DFT results

compound; symmetry; case; theory; remark; result; experimental value
NiCu2; -; (010)-oriented film, thickness ≈ 11 Å; r2SCAN; -; density of states within about 0.2 eV of the Fermi energy 0.695 states/eV per atom; -
CoNi2Al3; #123; -; PBE; -; density of states within about 0.2 eV of the Fermi energy 0.486 states/eV per atom; -
PdNiSeTe(11-20) surface; #156; 7.9 Å thick film; LDA; -; density of states within about 0.2 eV of the Fermi energy 0.614 states/eV per atom; -
AgAl6(11-20) surface; #148; 3.8 Å thick film; PBE; -; density of states within about 0.2 eV of the Fermi energy 0.361 states/eV per atom; -
epsilon-FeSi-type NiSi(001) surface; -; 6.7 Å thick film; LDA; -; density of states within about 0.2 eV of the Fermi energy 0.380 states/eV per atom; -
Ga2NP; #156; -; r2SCAN; -; density of states within about 0.2 eV of the Fermi energy 0.066 states/eV per atom; -
HfMoN2(100) surface; #58; 10.1 Å thick film; PBEsol; -; density of states within about 0.2 eV of the Fermi energy 0.648 states/eV per atom; -
PtCuAl3(11-20) surface; #156; 6.4 Å thick film; LDA; -; density of states within about 0.2 eV of the Fermi energy 0.336 states/eV per atom; -
PtNiGe2; Pmc21; (010) surface, 6.0 Å film; PBEsol; -; density of states within about 0.2 eV of the Fermi energy 0.622 states/eV per atom; -
alpha-AgF2; -; freestanding sheet, thickness of 2 layers; r2SCAN+D3(BJ); -; density of states within about 0.2 eV of the Fermi energy 0.488 states/eV per atom; -
FeSb2; Pnnm; (010) surface, 6.5 Å film; PBE; -; "density of states within about 0.2 eV of the Fermi energy 0.978 states/eV per atom; spin polarization near the Fermi level -49.37 %; largest on-site spin moment 1.722 μB"; -
HfMoS4; Pm; sheet, 1 layer; PBE+D3(BJ); -; density of states within about 0.2 eV of the Fermi energy 0.507 states/eV per atom; -
PdAuIn4Sb4(010) surface; #21; 11.8 Å thick film; PBEsol; doubtful; density of states within about 0.2 eV of the Fermi energy 0.440 states/eV per atom; -
Pt2CdZn; -; (110) film, about 8 Å thick, with Li for the outermost Cd; PBEsol; -; density of states within about 0.2 eV of the Fermi energy 0.414 states/eV per atom; -
WCrSi4; C2/m; (100) surface, 3.8 Å film; r2SCAN; doubtful; density of states within about 0.2 eV of the Fermi energy 1.182 states/eV per atom; -
TiNiSi4(11-20) surface; #166; 3.6 Å thick film; LDA; -; density of states within about 0.2 eV of the Fermi energy 0.494 states/eV per atom; -
NaY2ScS4(010) surface; #12; 7.7 Å thick film; r2SCAN; -; density of states within about 0.2 eV of the Fermi energy 0.422 states/eV per atom; -
rock-salt TiN(001) surface; #225; 8.4 Å thick film; PBE; -; density of states within about 0.2 eV of the Fermi energy 0.522 states/eV per atom; -
NbWS2Se2; #8; freestanding sheet, thickness of 2 layers; optB86b-vdW; -; density of states within about 0.2 eV of the Fermi energy 0.533 states/eV per atom; -
AlIn; P4/mmm; (101) surface, 7.7 Å film; LDA; -; density of states within about 0.2 eV of the Fermi energy 0.430 states/eV per atom; -
Ti2AgCu(110) surface; #99; 6.7 Å thick film; LDA; -; density of states within about 0.2 eV of the Fermi energy 1.132 states/eV per atom; -
HfTaNbC3; I4mm; (110) surface, 9.1 Å film; rSCAN; -; density of states within about 0.2 eV of the Fermi energy 0.226 states/eV per atom; -
LaNiZn; P-62m; (10-10) surface, 18.9 Å film; PBE; -; density of states within about 0.2 eV of the Fermi energy 0.796 states/eV per atom; -
TaNb2C3(010) surface; #71; 6.7 Å thick film; WC; doubtful; density of states within about 0.2 eV of the Fermi energy 0.372 states/eV per atom; -
LiNiO2; #12; -; LDA; -; "density of states within about 0.2 eV of the Fermi energy 0.432 states/eV per atom; ⟨vF⟩ 1.547 10⁵ m/s; spin polarization near the Fermi level 94.47 %; largest on-site spin moment 0.687 μB"; -
RuAl; -; (110)-oriented film, roughly 11 Å in thickness, outermost Al sites occupied by Ti; r2SCAN+SOC; -; density of states within about 0.2 eV of the Fermi energy 0.677 states/eV per atom; -
body-centered cubic K(111) surface; -; 16.6 Å thick film; PBE; doubtful; density of states within about 0.2 eV of the Fermi energy 0.857 states/eV per atom; -
SrCu2Ga(11-20) surface; #166; 6.4 Å thick film; PBEsol; -; density of states within about 0.2 eV of the Fermi energy 0.628 states/eV per atom; -
HfSnSe2Te2; #6; -; SCAN; -; density of states within about 0.2 eV of the Fermi energy 0.245 states/eV per atom; -
CrSbS3; #156; -; rev-vdW-DF2; -; "density of states within about 0.2 eV of the Fermi energy 0.440 states/eV per atom; spin polarization near the Fermi level 92.15 %; largest on-site spin moment 2.883 μB"; CrSbS3 (Pnma): ordered moment 2.37 μB (for Cr, neutron powder diffraction)
B20 CrSi; -; -; LDA; -; density of states within about 0.2 eV of the Fermi energy 1.046 states/eV per atom; -
TiNbO4; Cmmm; (010) surface, 10.2 Å film; PBE; -; density of states within about 0.2 eV of the Fermi energy 0.600 states/eV per atom; -